Computed values

formula  space group  case  functional  theoretical smallest valence-to-conduction band gap at the same k-point [eV]  observed
Cd2I3Cl3  C2  -  HSE  3.538  -
ZnSc2SeTe3  No. 1  -  vdW-DF2  1.308  -
NaPS2  R3m  -  vdW-DF-cx  1.263  -
Sc3GaInN5  No. 44  -  DFT-LDA  1.004  -
calcium silicon nitride (CaSiN2)  No. 64  -  HSE  3.414  CaSiN2 (Pbca): optical gap = 4.5 eV (at an unstated temperature, by diffuse reflectance)
Al2O3  Cmc21  +3% biaxial strain in the (001) plane, other dimensions held  r²SCAN  4.627  unstrained Al2O3 (α, R-3c): band gap = 8.8 eV (direct)
KMgCuS2  No. 13  P = 3 GPa  mBJ  2.630  -
CsBaCO3F  P-6m2  -  DD-r2SCANH  8.374  -